DFT results

Crystal & Symmetry & observed & Functional & Remark & Result \\
\hline
CsRb2Ag3Bi2 & R-3m & - & HSE & - & elastic constant C44 9.96 GPa; Poisson's ratio (Hill average) 0.282; longitudinal speed of sound in a polycrystal 2.125 km/s; transverse speed of sound in a polycrystal 1.170 km/s; elastic Debye temperature 116.2 K \\
WRu$_{3}$Al$_{2}$ & P4/mmm, No. 123 & - & PET-OMat-S (machine-learned potential) & - & elastic constant C44 119.6 GPa; Poisson's ratio (Hill average) 0.302; longitudinal speed of sound in a polycrystal 5.766 km/s; transverse speed of sound in a polycrystal 3.071 km/s; elastic Debye temperature 423.1 K \\
Co2Cu5Al & R-3m & - & EAM (force field) & - & elastic constant C44 25.63 GPa; Poisson's ratio (Hill average) 0.338 \\
Fe$_{4}$Pt$_{3}$Ni & P4/mmm, No. 123 & - & PET-OMat-S (machine-learned potential) & - & elastic constant C44 141.1 GPa; Poisson's ratio (Hill average) 0.262; longitudinal speed of sound in a polycrystal 5.022 km/s; transverse speed of sound in a polycrystal 2.851 km/s; elastic Debye temperature 403.0 K \\
CaY2O2 & I4/mmm & - & SevenNet-0 (machine-learned potential) & doubtful: it relaxed to a cell whose proportions differ from the given one's by over 8% & elastic constant C44 12.04 GPa; Poisson's ratio (Hill average) 0.350; longitudinal speed of sound in a polycrystal 4.413 km/s; transverse speed of sound in a polycrystal 2.122 km/s; elastic Debye temperature 244.2 K \\
YNbN$_{2}$ & P6$_{3}$/mmc, No. 194 & - & PET-OMat-S (machine-learned potential) & - & elastic constant C44 158.1 GPa; Poisson's ratio (Hill average) 0.214; longitudinal speed of sound in a polycrystal 7.695 km/s; transverse speed of sound in a polycrystal 4.644 km/s; elastic Debye temperature 661.7 K \\
VPd$_{5}$Au$_{2}$ & I4/mmm, No. 139 & - & PET-OMat-S (machine-learned potential) & - & elastic constant C44 70.17 GPa; Poisson's ratio (Hill average) 0.351; longitudinal speed of sound in a polycrystal 4.213 km/s; transverse speed of sound in a polycrystal 2.019 km/s; elastic Debye temperature 270.2 K \\
In$_{2}$Ga$_{4}$As$_{3}$Sb$_{3}$ & P31m, No. 157 & - & PET-OMat-S+D3(BJ) (machine-learned potential) & - & elastic constant C44 21.56 GPa; Poisson's ratio (Hill average) 0.278; Vickers hardness (empirical estimate) 4.095 GPa; longitudinal speed of sound in a polycrystal 4.010 km/s; transverse speed of sound in a polycrystal 2.223 km/s; elastic Debye temperature 243.6 K \\
ScIn$_{2}$CrO$_{6}$ & R3, No. 146 & - & PET-OMat-S (machine-learned potential) & - & elastic constant C44 76.21 GPa; Poisson's ratio (Hill average) 0.311; longitudinal speed of sound in a polycrystal 6.681 km/s; transverse speed of sound in a polycrystal 3.502 km/s; elastic Debye temperature 508.0 K \\
SrCa$_{2}$NSb & P4/mmm, No. 123 & - & r²SCAN & - & elastic constant C44 43.48 GPa; Poisson's ratio (Hill average) 0.172; longitudinal speed of sound in a polycrystal 5.462 km/s; transverse speed of sound in a polycrystal 3.439 km/s; elastic Debye temperature 387.8 K \\
K2CuIrH6 & P-3m1 & - & MACE-MPA-0 (machine-learned potential) & - & elastic constant C44 3.55 GPa; Poisson's ratio (Hill average) 0.300 \\
Pd2NiGe4 & R-3m & - & PET-OMat-S (machine-learned potential) & - & elastic constant C44 40.00 GPa; Poisson's ratio (Hill average) 0.382; longitudinal speed of sound in a polycrystal 4.225 km/s; transverse speed of sound in a polycrystal 1.849 km/s; elastic Debye temperature 241.9 K \\
Ti$_{5}$WRu$_{4}$ & P4/mmm, No. 123 & - & PET-OMAD-S (machine-learned potential) & - & elastic constant C44 71.79 GPa; Poisson's ratio (Hill average) 0.311; longitudinal speed of sound in a polycrystal 5.766 km/s; transverse speed of sound in a polycrystal 3.020 km/s; elastic Debye temperature 413.6 K \\
TiIr2In & P4/mmm & - & MACE-MPA-0 (machine-learned potential) & - & elastic constant C44 43.27 GPa; Poisson's ratio (Hill average) 0.367; longitudinal speed of sound in a polycrystal 4.317 km/s; transverse speed of sound in a polycrystal 1.981 km/s; elastic Debye temperature 262.0 K \\
LuPO$_{4}$ & P4/nbm, No. 125 & LuPO4 (I41/amd): Poisson's ratio 0.31 (Hill average of elastic constants measured by Brillouin scattering), longitudinal speed of sound 6.4 km/s (as a Hill average, from the elastic constants), transverse speed of sound 3.351 km/s (single crystal, Hill average of earlier measured single-crystal elastic constants), Debye temperature 495 K (as a Hill average, from the elastic constants) & r²SCAN & - & elastic constant C44 126.2 GPa; Poisson's ratio (Hill average) 0.273; longitudinal speed of sound in a polycrystal 6.496 km/s; transverse speed of sound in a polycrystal 3.631 km/s; elastic Debye temperature 550.6 K \\
Ba$_{2}$Ca$_{2}$P$_{2}$O & I4/mmm, No. 139 & - & SevenNet-0 (machine-learned potential) & - & elastic constant C44 15.94 GPa; highest zone-centre vibration of the computed cell 242.6 cm⁻¹; Poisson's ratio (Hill average) 0.314; longitudinal speed of sound in a polycrystal 4.450 km/s; transverse speed of sound in a polycrystal 2.320 km/s; elastic Debye temperature 261.0 K \\
Mg$_{4}$IrPtIn$_{2}$ & P$\bar{6}$m2, No. 187 & - & PET-OMAD-S (machine-learned potential) & - & elastic constant C44 27.24 GPa; Poisson's ratio (Hill average) 0.344; longitudinal speed of sound in a polycrystal 4.095 km/s; transverse speed of sound in a polycrystal 1.999 km/s; elastic Debye temperature 249.9 K \\
MnFeAl & P4/nmm, No. 129 & - & r²SCAN & doubtful & elastic constant C44 119.9 GPa; Poisson's ratio (Hill average) 0.275; longitudinal speed of sound in a polycrystal 5.915 km/s; transverse speed of sound in a polycrystal 3.294 km/s; elastic Debye temperature 461.1 K \\
SrInAlTe$_{4}$ & P4/nbm, No. 125 & - & PET-MAD-S 1.6+D3(BJ) (machine-learned potential) & - & elastic constant C44 15.77 GPa; highest zone-centre vibration of the computed cell 324.9 cm⁻¹; Poisson's ratio (Hill average) 0.252; longitudinal speed of sound in a polycrystal 3.075 km/s; transverse speed of sound in a polycrystal 1.770 km/s; elastic Debye temperature 179.8 K \\
K$_{2}$CdSiTe$_{4}$ & I$\bar{4}$2m, No. 121 & - & PET-OMAD-S (machine-learned potential) & - & elastic constant C44 6.71 GPa; Poisson's ratio (Hill average) 0.278; longitudinal speed of sound in a polycrystal 2.587 km/s; transverse speed of sound in a polycrystal 1.435 km/s; elastic Debye temperature 150.1 K \\
MnFeCoNi & P3m1, No. 156 & MnFeCoNi (Fm-3m): Poisson's ratio 0.22 (polycrystal) & MEAM (force field) & - & elastic constant C44 53.05 GPa; Poisson's ratio (Hill average) 0.342; longitudinal speed of sound in a polycrystal 5.686 km/s; transverse speed of sound in a polycrystal 2.788 km/s; elastic Debye temperature 412.5 K \\
ScGeNbO6 & P42nm & - & MACE-MPA-0 (machine-learned potential) & - & elastic constant C44 86.12 GPa; Poisson's ratio (Hill average) 0.282 \\
HfRuNiSi$_{2}$ & I$\bar{4}$m2, No. 119 & - & MACE-MPA-0 (machine-learned potential) & - & elastic constant C44 72.68 GPa; Poisson's ratio (Hill average) 0.328; longitudinal speed of sound in a polycrystal 5.720 km/s; transverse speed of sound in a polycrystal 2.893 km/s; elastic Debye temperature 394.7 K \\
CaPt2AlGe & P4/nmm & - & PET-OMat-S (machine-learned potential) & - & elastic constant C44 40.33 GPa; Poisson's ratio (Hill average) 0.377 \\
ordered In$_{0.875}$Ga$_{0.125}$Se & R3m, No. 160 & - & rVV10 & - & elastic constant C44 9.56 GPa; Poisson's ratio (Hill average) 0.287 \\
NiCu$_{8}$ & I4/mmm, No. 139 & - & PET-OMat-S (machine-learned potential) & - & elastic constant C44 83.47 GPa; Poisson's ratio (Hill average) 0.339; longitudinal speed of sound in a polycrystal 4.984 km/s; transverse speed of sound in a polycrystal 2.460 km/s; elastic Debye temperature 362.8 K \\
MgPt$_{2}$Ni & I4/mmm, No. 139 & - & SevenNet-l3i5 (machine-learned potential) & - & elastic constant C44 81.94 GPa; Poisson's ratio (Hill average) 0.351; longitudinal speed of sound in a polycrystal 4.307 km/s; transverse speed of sound in a polycrystal 2.061 km/s; elastic Debye temperature 282.2 K \\
V$_{5}$W$_{4}$Cr & P4/mmm, No. 123 & - & PET-OMat-S (machine-learned potential) & - & elastic constant C44 31.51 GPa; Poisson's ratio (Hill average) 0.398; longitudinal speed of sound in a polycrystal 4.946 km/s; transverse speed of sound in a polycrystal 2.038 km/s; elastic Debye temperature 283.3 K \\
chalcopyrite MgSnAs$_{2}$ & - & - & GGA-PBEsol & - & elastic constant C44 30.49 GPa; Poisson's ratio (Hill average) 0.316; longitudinal speed of sound in a polycrystal 4.255 km/s; transverse speed of sound in a polycrystal 2.207 km/s; elastic Debye temperature 243.4 K \\
Ti3IrCo2 & P4/mmm & - & MACE-MPA-0 (machine-learned potential) & doubtful: it relaxed to a cell whose proportions differ from the given one's by over 8% & elastic constant C44 51.28 GPa; Poisson's ratio (Hill average) 0.407; longitudinal speed of sound in a polycrystal 4.896 km/s; transverse speed of sound in a polycrystal 1.939 km/s; elastic Debye temperature 272.6 K \\
chalcopyrite AgInS$_{2}$ & I$\bar{4}$2d, No. 122 & Debye temperature 201 K (chalcopyrite) & BEEF-vdW & - & elastic constant C44 20.04 GPa; Poisson's ratio (Hill average) 0.364; longitudinal speed of sound in a polycrystal 3.780 km/s; transverse speed of sound in a polycrystal 1.747 km/s; elastic Debye temperature 198.0 K \\
Ca$_{4}$RhAu$_{3}$ & R$\bar{3}$m, No. 166 & - & MACE-MPA-0 (machine-learned potential) & - & elastic constant C44 20.11 GPa; Poisson's ratio (Hill average) 0.309; longitudinal speed of sound in a polycrystal 3.210 km/s; transverse speed of sound in a polycrystal 1.687 km/s; elastic Debye temperature 197.2 K \\